Computed values

formula; symmetry; system; theory; remark; result; measured
monoclinic K1 Sb1 Se2; P2/c, #13; -4.5% (100) biaxial strain; PBE; -; mean atomic volume 32.7 Å³ per atom; unstrained K1 Sb1 Se2 (P-1): volume = 30.48 Å³/atom (diffraction)
Pt4Tl2Bi3Br3; -; sheet; r2SCAN; doubtful; E_vac − E_CBM 3.69 eV; -
Ga2AlN3; Cm; +1.5% uniaxial strain along [100]; PBE; -; "m_h* (harmonic average over directions) 0.524 m_e; elastic strain energy 2.178 meV atom⁻¹; longitudinal stress in uniaxial tension (+) or compression (−) 4.070 GPa"; -
defect chalcopyrite CdGa2Se4; I-4; -1% biaxial strain in the (001) plane; PBE; -; relative change in the (001) interplanar spacing 1.078 %; -
triclinic tantalum vanadium molybdenum oxide (TaVMoO8); P1, #1; P1-type order, 80% pairs of dissimilar atoms; PET-OMat-S (machine-learned potential); -; ΔE relative to the Cm configuration 3.043 meV atom⁻¹; -
orthorhombic W-Ag compound W6Ag; Fmmm, #69; -1.6% (100) biaxial strain; PBEsol; -; "near-Fermi-level density of states (DOS, window half-width ≈ 0.2 eV) 0.502 states/eV per atom; average in-plane normal stress (+ tensile, − compressive) -6.532 GPa"; -
Fe2Co3Au3; Pmmm; -; PBE; -; longest Fe–neighbour distance in the first coordination sphere 2.809 Å; -
trigonal Cd1 Mg3 S3 Se3 Zn2; P31m, #157; under uniaxial strain of +1.2% in the [0001] direction; PBEsol; without LO-TO splitting; highest phonon wavenumber at q = 0 (without LO–TO splitting) 339 1/cm; -
rhombohedral Fe1 P1 Se3; R-3, #148; -; rev-vdW-DF2; doubtful: it relaxed to a cell whose proportions differ from the given one's by over 8%; formation energy per atom -0.17 eV/atom; -
orthorhombic Mn-Fe-Pt-Ni compound Mn2Fe2PtNi3; Amm2, #38; -; PET-OMat-S (machine-learned potential); -; bulk modulus B_0 138 GPa; -
tetragonal strontium hafnium niobium oxide (Sr2HfNbO6); P4/mmm, #123; ε = +2.25% along [001], all other strain components zero; PBE; -; "average distance from each atom to its closest neighbor 2.220 Å; minimum first-shell coordination distance d_min of Sr 2.900 Å; longest Sr–neighbour distance in the first coordination sphere 2.932 Å"; -
BaBrI; F-43m; at 2 GPa; MACE-MPA-0+D3(BJ) (machine-learned potential); -; lowest optical phonon frequency at Γ (imaginary shown as negative) 95.38 1/cm; -
orthorhombic F3 S5 Zn4; Imm2, #44; using the Ni4S5F3 cell parameters; PBEsol; -; theoretical electronic band gap 0.00 eV; -
monoclinic S1 Sb4 Se2 Te3; Cm, #8; -2% (001) biaxial strain; PET-OMAD-S+D3(BJ) (machine-learned potential); -; "elastic strain energy 3.432 meV atom⁻¹; average in-plane normal stress (+ tensile, − compressive) -1.036 GPa"; -
rhombohedral Nb-Mo-Co compound NbMoCo10; R-3, #148; -; PBEsol; -; theoretical electronic band gap 0.00 eV; -
RuP2; Pnnm; on the lattice of RuAs2; PBE; -; bulk modulus B_0 81 GPa; -
rhombohedral gallium aluminum antimonide (GaAlSb2); R3m, #160; -; PBE; -; mean atomic volume 30.3 Å³ per atom; -
orthorhombic S9 Ta2 Te2; Fdd2, #43; -; PBE; -; m_h* (harmonic average over directions) 1.052 m_e; -
Sr2ZrSnO6; I4/m; +2.25% biaxial strain in the (001) plane; rigid-ion Morse (force field); -; "elastic strain energy 12.22 meV atom⁻¹; average in-plane normal stress (+ tensile, − compressive) 6.092 GPa"; -
hexagonal silicon carbide; P6_3mc, #186; -1% (0001) biaxial strain; HSE06@PBE; -; theoretical electronic band gap 2.86 eV; unstrained SiC (hexagonal, P63mc): band gap = 2.86 eV (single crystal)
A15 Ti3Sb; -; -; PBE; -; near-Fermi-level density of states (DOS, window half-width ≈ 0.2 eV) 1.706 states/eV per atom; -
Tb5Fe19B6; P6/mmm; -; PBE; 4f levels left out; theoretical band gap on the k-point mesh, which may exceed the true gap (0 if below 0.1 eV) 0.00 eV; -
gallium(II) sulfide; -; isolated sheet, biaxial in-plane strain ε = -1.2%; HSE06@PBE; -; theoretical electronic band gap 3.46 eV; -
In4As3P; P-43m; -; HSE06; -; theoretical minimum vertical band gap 0.378 eV; -